First-principles data

According to r2SCAN+rVV10, Zr₅SnBa₄O₁₅ (space group Cmmm, #65) has an orientationally averaged effective hole mass (harmonic average) of 0.877 m_0.
According to DFT-PBEsol, Pb₃Ge₂Te₅ (space group R3̄m, #166) (-2% (101̄0) biaxial strain) has a calculated bandgap of 0.19 eV.
According to DFT-PBEsol, ordered Mg₀.₂₅Cd₀.₇₅S (space group R3m, #160) has an orientationally averaged effective hole mass (harmonic average) of 0.372 m_0.
At the vdW-DF-cx level, ordered CoGe₀.₂₅Si₀.₇₅ (space group R3, #146) (remark: doubtful: it includes the strain energy of another functional's geometry) shows an E_form of -0.54 eV/atom.
According to r2SCAN+rVV10, As3Ga3N4Sb2 (space group P3m1) (at 1 GPa) has a unit cell dimension a of 3.134 Å, a c of 23.63 Å, a ρ of 6.061 g/cm^3, a mean nearest-neighbour distance of 2.161 Å, a distance from antimony to the closest atom in its first coordination shell of 2.735 Å and a longest Sb–X distance (X = first-shell neighbor) of 3.361 Å.
At the DFT (r2SCAN) level, zinc-blende AlP (space group F-43m) shows an average volume per atom of 20.6 Å^3/atom.
At the DFT-PBE level, Ru₃VZr₂Si₃ (space group Amm2, #38) shows a net spin moment of 0.12 Bohr magnetons per atom.
According to rev-vdW-DF2, W3MoSe8 (space group Pmm2) has a longest Se–X distance (X = first-shell neighbor) of 2.546 Å.
According to PBE+U, FeLa₂BaO₅ (space group P4/mbm, #127) has an average volume per atom of 15.9 Å^3/atom.
According to DFT (LDA), HgTe (space group P3221) (+1% biaxial strain in the (0001) plane) (remark: doubtful: it relaxed to a cell whose proportions differ from the given one's by over 8%) has an average volume per atom of 26.9 Å^3/atom. Measurements on unstrained HgTe (F-43m) find a volume of 34.01 Å³/atom (diffraction).
At the DFT-PBEsol level, In7Te10 (space group R32) shows a calculated bandgap of 0.84 eV.
At the HSE03 level, Ti2N2O (space group Cmc21) (+2% uniaxial strain along [100]) shows a calculated bandgap of 3.01 eV.
According to WC, SnPF (space group P6̄m2, #187) has an average volume per atom of 16.4 Å^3/atom.
According to DFT-PBEsol, a 2D form of Bi₂MnS₄ (-1% in-plane biaxial strain) has a mean nearest-neighbour distance of 2.641 Å, a thickness excluding van der Waals radii of 9.623 Å, a distance from sulfur to the closest atom in its first coordination shell of 2.582 Å and a longest S–X distance (X = first-shell neighbor) of 2.684 Å.
At the DFT (r2SCAN) level, a 2D form of WS₂ shows a conduction band minimum below the vacuum level of 3.98 eV.
According to optB88-vdW, ordered SnSe₀.₅Te₀.₅ (space group R3̄m, #166) has an average volume per atom of 30.2 Å^3/atom.